DFT results

IrCo$_{4}$Al$_{5}$ (space group P4/mmm, #123)
functional: DFT-r2SCAN
density of states N(E) averaged over approximately E$_{F}$ ± 0.2 eV: 0.404 states/eV per atom
VRH shear modulus G: 134.5 GPa
E$_{VRH}$: 332.0 GPa
second-order elastic constant C$_{11}$: 346.3 GPa
second-order elastic constant C$_{12}$: 146.7 GPa
second-order elastic constant C$_{13}$: 130.7 GPa

Mg2AlO4 (space group I4/mmm)
functional: r²SCAN-L
density of states N(E) averaged over approximately E$_{F}$ ± 0.2 eV: 0.589 states/eV per atom

PuSe$_{2}$ (space group P4/nmm, #129), +1.5% biaxial strain in the (001) plane, other dimensions held
functional: DFT-PBEsol
density of states N(E) averaged over approximately E$_{F}$ ± 0.2 eV: 2.170 states/eV per atom
spin polarization P close to the Fermi level: 92.91 %
maximum atom-resolved spin moment: 4.797 μB
total energy per atom referenced to zero strain: 6.370 meV/atom
average in-plane stress (tensile positive): 2.931 GPa

Cu3Au-type PtNi$_{3}$
functional: DFT-PBEsol
density of states N(E) averaged over approximately E$_{F}$ ± 0.2 eV: 1.577 states/eV per atom
average band velocity magnitude at E$_{F}$: 2.632 10⁵ m/s
spin polarization P close to the Fermi level: -65.32 %
maximum atom-resolved spin moment: 0.747 μB

PtNi$_{2}$Ge$_{4}$ (space group R$\bar{3}$m, #166), -2.4% biaxial strain in the (0001) plane
functional: DFT (LDA)
density of states N(E) averaged over approximately E$_{F}$ ± 0.2 eV: 0.337 states/eV per atom
total energy per atom referenced to zero strain: 16.22 meV/atom
average in-plane stress (tensile positive): -7.554 GPa

WIr$_{2}$Co (space group Ama2, #40)
functional: DFT (LDA)
density of states N(E) averaged over approximately E$_{F}$ ± 0.2 eV: 0.713 states/eV per atom

Eu$_{2}$Zn$_{7}$Al (space group P$\bar{4}$m2, #115), -1% uniaxial strain along [110]
functional: DFT-PBEsol
remark: doubtful
density of states N(E) averaged over approximately E$_{F}$ ± 0.2 eV: 1.167 states/eV per atom
spin polarization P close to the Fermi level: 54.25 %

MnGaAl3 (space group Imma), no spin
functional: DFT (LDA)
density of states N(E) averaged over approximately E$_{F}$ ± 0.2 eV: 0.544 states/eV per atom

IrCo$_{2}$RuSi$_{4}$ (space group Pmmm, #47), at 10 GPa
functional: DFT-r2SCAN
density of states N(E) averaged over approximately E$_{F}$ ± 0.2 eV: 0.355 states/eV per atom

TiMoMgC (space group P6$_{3}$mc, #186), on the lattice of TiMoInC
functional: DFT-HSE06
density of states N(E) averaged over approximately E$_{F}$ ± 0.2 eV: 0.493 states/eV per atom

ZrMn$_{4}$In (space group F$\bar{4}$3m, #216), spins up-up-down-down
functional: DFT-r2SCAN
density of states N(E) averaged over approximately E$_{F}$ ± 0.2 eV: 0.976 states/eV per atom
maximum atom-resolved spin moment: 3.226 μB

CaPdP (space group P6$_{3}$/mmc, #194), -2% biaxial strain in the (10-10) plane
functional: DFT-r2SCAN
density of states N(E) averaged over approximately E$_{F}$ ± 0.2 eV: 0.594 states/eV per atom
total energy per atom referenced to zero strain: 7.426 meV/atom
average in-plane stress (tensile positive): -2.936 GPa

Hf$_{3}$Rh$_{4}$Ni (space group P4/mmm, #123)
functional: revTPSS
remark: doubtful: the average over energy may be far from the value at the Fermi level itself, and can even change the other way
density of states N(E) averaged over approximately E$_{F}$ ± 0.2 eV: 0.410 states/eV per atom

Sr$_{2}$CdGeN (space group P2$_{1}$/m, #11)
functional: DFT-PBEsol
density of states N(E) averaged over approximately E$_{F}$ ± 0.2 eV: 0.452 states/eV per atom
VRH shear modulus G: 25.71 GPa
E$_{VRH}$: 65.50 GPa
Poisson's ratio ν$_{H}$ in the Hill approximation: 0.274
polycrystalline P-wave velocity: 4.011 km s⁻¹
polycrystalline transverse sound velocity: 2.239 km s⁻¹

Hf$_{2}$PtNiSi$_{4}$ (space group Pm, #6), +1.5% biaxial strain in the (001) plane
functional: WC
density of states N(E) averaged over approximately E$_{F}$ ± 0.2 eV: 0.303 states/eV per atom

Pd$_{7}$In (space group I4/mmm, #139), at 5 GPa
functional: DFT-PBEsol
density of states N(E) averaged over approximately E$_{F}$ ± 0.2 eV: 1.235 states/eV per atom

SrCaP4 (space group C2)
functional: DFT-HSE06
density of states N(E) averaged over approximately E$_{F}$ ± 0.2 eV: 0.176 states/eV per atom

NiSnPd3Al (space group P-6m2)
functional: DFT-r2SCAN
density of states N(E) averaged over approximately E$_{F}$ ± 0.2 eV: 0.440 states/eV per atom

WCu4 (space group I4/m)
functional: DFT-r2SCAN
density of states N(E) averaged over approximately E$_{F}$ ± 0.2 eV: 0.648 states/eV per atom

TiNi$_{5}$ (space group C2/m, #12)
functional: DFT-HSE06
density of states N(E) averaged over approximately E$_{F}$ ± 0.2 eV: 0.499 states/eV per atom

MoCu3Te4 (space group P-43m)
functional: mBEEF
remark: doubtful: a missing or small moment may come from starting with too little spin, or none
density of states N(E) averaged over approximately E$_{F}$ ± 0.2 eV: 0.754 states/eV per atom

D019 Fe$_{3}$Sn
functional: DFT-PBEsol
density of states N(E) averaged over approximately E$_{F}$ ± 0.2 eV: 0.646 states/eV per atom
spin polarization P close to the Fermi level: -8.24 %
maximum atom-resolved spin moment: 2.212 μB
expt.: ordered moment = 2.27 μB (single crystal, for Fe, 2 K, SQUID saturation magnetisation per Fe)

Ag3CuRu2 (space group Amm2)
functional: AM05
density of states N(E) averaged over approximately E$_{F}$ ± 0.2 eV: 1.180 states/eV per atom
spin polarization P close to the Fermi level: -16.72 %
maximum atom-resolved spin moment: 0.335 μB

Pt3Cu4 (space group R3m), +3% biaxial strain in the (10-10) plane
functional: vdW-DF2
density of states N(E) averaged over approximately E$_{F}$ ± 0.2 eV: 0.492 states/eV per atom

Y$_{2}$O (space group P$\bar{3}$m1, #164)
functional: WC
density of states N(E) averaged over approximately E$_{F}$ ± 0.2 eV: 1.080 states/eV per atom
average band velocity magnitude at E$_{F}$: 2.739 10⁵ m/s

Sr$_{2}$Au$_{4}$AgSn$_{3}$ (space group P$\bar{4}$m2, #115), -1% biaxial strain in the (001) plane
functional: v2-sregTM
density of states N(E) averaged over approximately E$_{F}$ ± 0.2 eV: 0.371 states/eV per atom

RuPtCoAl$_{3}$ (space group P4mm, #99), -3% biaxial strain in the (001) plane
functional: DFT-r2SCAN
density of states N(E) averaged over approximately E$_{F}$ ± 0.2 eV: 0.356 states/eV per atom
spin polarization P close to the Fermi level: 22.42 %
maximum atom-resolved spin moment: 0.624 μB

ordered Sn$_{0.5}$Ge$_{1.5}$C (space group P3m1, #156)
functional: DFT-HSE06
density of states N(E) averaged over approximately E$_{F}$ ± 0.2 eV: 0.099 states/eV per atom

L10-ordered FeAu
functional: WC
density of states N(E) averaged over approximately E$_{F}$ ± 0.2 eV: 0.913 states/eV per atom
average band velocity magnitude at E$_{F}$: 3.373 10⁵ m/s
spin polarization P close to the Fermi level: -71.42 %
maximum atom-resolved spin moment: 2.934 μB
expt.: FeAu (P4/mmm): ordered moment = 2.5 μB (film, for Fe)

Hf$_{5}$Al$_{2}$N$_{3}$ (space group R$\bar{3}$m, #166)
functional: DFT-r2SCAN
density of states N(E) averaged over approximately E$_{F}$ ± 0.2 eV: 0.316 states/eV per atom

Sc$_{2}$PdSb$_{3}$ (space group P$\bar{4}$m2, #115), +1.5% biaxial strain in the (001) plane
functional: SCAN
density of states N(E) averaged over approximately E$_{F}$ ± 0.2 eV: 0.657 states/eV per atom

BaCu3O4 (space group Cmmm), +2.25% uniaxial strain along [001], other dimensions held
functional: DFT-PBEsol
density of states N(E) averaged over approximately E$_{F}$ ± 0.2 eV: 0.338 states/eV per atom
spin polarization P close to the Fermi level: 1.61 %
uniaxial tensile stress (negative in compression): 1.431 GPa